When In2Zn3S6 (P3m1) is measured, a = 3.87, c = 18.9 Å (diffraction). Calculations on In$_2$Zn$_3$S$_6$ in P3m1 with HSE06+D3 yield a length of lattice vector a of 3.847 angstrom and a c-axis lattice parameter of 17.911 angstrom. When RuSb2 (Pnnm) is measured, a = 5.951, b = 6.674, c = 3.179 Å (X-ray diffraction, on the paper's own axes). With LAK, we obtain for marcasite-type ruthenium diantimonide in Pnnm a length of lattice vector a of 6.079 angstrom, a lattice parameter b of 6.837 angstrom and a c-axis lattice parameter of 3.275 angstrom. Experiment gives CdFe2O4 (Fd-3m) a = 8.73 Å (spinel, 293 K). Calculations on spinel cadmium ferrite with DFT-r2SCAN yield a length of lattice vector a of 8.710 angstrom. When RhY (Pm-3m) is measured, a = 3.41 Å (CsCl type, 298 K). Calculations on B2 RhY with RPBE yield a length of lattice vector a of 3.464 angstrom. As measured, CaWO4 (I41/a) has a = 5.24, c = 11.38 Å (scheelite). With rev-vdW-DF2, we obtain for scheelite calcium tungstate a length of lattice vector a of 5.247 angstrom and a c-axis lattice parameter of 11.361 angstrom. When Li4GeS4 (Pnma) is measured, a = 14.034, b = 7.755, c = 6.15 Å (diffraction, on the paper's own axes). Calculations on thio-LISICON Li$_4$GeS$_4$ with revPBE yield a length of lattice vector a of 14.287 angstrom, a lattice parameter b of 7.892 angstrom and a c-axis lattice parameter of 6.309 angstrom. When Rh2Si (Pnma) is measured, a = 5.41, b = 3.93, c = 7.38 Å (X-ray diffraction, on the paper's own axes). With RPBE, we obtain for Rh$_2$Si in Pnma a length of lattice vector a of 5.527 angstrom, a lattice parameter b of 3.975 angstrom and a c-axis lattice parameter of 7.455 angstrom. Experiment gives CoF2 (P42/mnm) a = 4.7, c = 3.18 Å (rutile). With PBE0, we obtain for cobalt fluoride in P4$_2$/mnm a length of lattice vector a of 4.712 angstrom and a c-axis lattice parameter of 3.185 angstrom. With DFT-PBE, we obtain for Tl2Hg3Te4 in C2/c a length of lattice vector a of 13.275 angstrom, a lattice parameter b of 7.441 angstrom, a c-axis lattice parameter of 14.571 angstrom and a ∠(a, c) of 117.39 °. As measured, EuPO4 (P21/c) has b = 6.864 Å (powder X-ray diffraction, on the paper's own axes). Calculations on EuPO4 in P21/c with r2SCAN+D3 yield a length of lattice vector a of 6.345 angstrom, a lattice parameter b of 6.883 angstrom, a c-axis lattice parameter of 8.032 angstrom and a ∠(a, c) of 126.50 °. Calculations on MnGeP2 in I-42d with AM05 yield a length of lattice vector a of 5.458 angstrom and a c-axis lattice parameter of 10.387 angstrom. As measured, Hg3Se2Br2 (C2/m) has a = 17.529, b = 9.408, c = 9.775 Å (on the paper's own axes). With BLYP, we obtain for Hg3Se2Br2 in C2/m (remark: it relaxed far from the starting structure) a length of lattice vector a of 20.558 angstrom, a lattice parameter b of 10.038 angstrom, a c-axis lattice parameter of 9.904 angstrom and a ∠(a, c) of 90.56 °. Measurements on YAl3(BO3)4 (R32) find a = 9.295 Å. With rVV10, we obtain for YAB (YAl3(BO3)4) in R32 a length of lattice vector a of 9.374 angstrom and a c-axis lattice parameter of 7.310 angstrom. Experiment gives Ti3GeC2 (P63/mmc) a = 3.07, c = 17.76 Å. With PBE+D3, we obtain for 312 MAX phase Ti$_3$GeC$_2$ a length of lattice vector a of 3.061 angstrom and a c-axis lattice parameter of 17.682 angstrom. In experiments on Dy2S3 (Pnma), a = 10.624, b = 3.866, c = 10.444 Å (X-ray diffraction, on the paper's own axes). Calculations on Dy2S3 in Pnma with DFT (LDA) yield a length of lattice vector a of 7.114 angstrom, a lattice parameter b of 3.807 angstrom and a c-axis lattice parameter of 14.822 angstrom. Measurements on YbVO4 (I41/amd) find a = 7.02, c = 6.23 Å (ZrSiO4 type). With rev-vdW-DF2, we obtain for zircon-type ytterbium orthovanadate a length of lattice vector a of 7.089 angstrom and a c-axis lattice parameter of 6.267 angstrom.